crystal; space group; system; observed; functional; remark; result
Ba2SrCu3O6; C2/m; -; -; PBEsol; -; volume 14 Å3/atom
TiWInC; P-6m2; -; -; LDA; -; volume 14 Å3/atom
CaAsH; P21/m; -; -; PBEsol+SOC; -; volume 18 Å3/atom
LaAgPt2In2; Cccm; -; -; PBEsol; -; computed band gap Eg 0.0 eV
Mo2AlRh; Cmmm; -; -; LDA; -; computed band gap Eg 0.0 eV
Ca2LaBiO6; R-3; -; -; HISS; -; "computed minimum vertical band gap 5.375 eV; polycrystalline shear modulus in the Voigt-Reuss-Hill approximation 64.32 GPa; VRH Young's modulus 164.8 GPa; C11 235.7 GPa; C12 102.4 GPa; C13 71.93 GPa"
hafnium diselenide; R-3m; with the lattice vectors of TiSe2; -; r2SCAN+rVV10+SOC; -; density of electronic states g(E) within roughly 0.2 eV on either side of the Fermi level 0.114 states/eV per atom
Co4Ti3Mn; Im-3m; -; -; PET-OMat-S (machine-learned potential); -; volume 13 Å3/atom
calcium titanate; Imma; -; CaTiO3 (Pnma): volume 11.17 Å³/atom (diffraction); rigid-ion Morse (force field); -; volume 11 Å3/atom
Pb6SeTe5; C2/m; -; -; HSE06; -; volume 34 Å3/atom
CdMnSe2; Pmm2; -; -; AK13; not the ground state; magnetic moment per atom 1.2 Bohr magnetons per atom
ScRhPd2; P4/mmm; -; -; r2SCAN; -; "density 9.741 g cm⁻³; average nearest-neighbor distance 2.780 Å; cell length a 3.932 Å; cell length c 3.978 Å; average distance from the Pd site to its 12 nearest neighbors 2.791 Å"
HfTiWPd; P4mm; -; -; r2SCAN; -; ρ(300 K) 18 μΩ-cm
Sr2Ag2AsPO8; Amm2; -; -; r2SCAN+D3(BJ); -; formation energy per atom -2.1 eV per atom
SiGe3S4Se4; P1; -; -; LDA; -; effective mass of electrons 0.71 m_0
Pb4MgSe2Te3; R3m; -; -; PBEsol; -; "cell length a 4.375 Å; cell length c 53.88 Å; density 7.776 g cm⁻³; average nearest-neighbor distance 3.046 Å"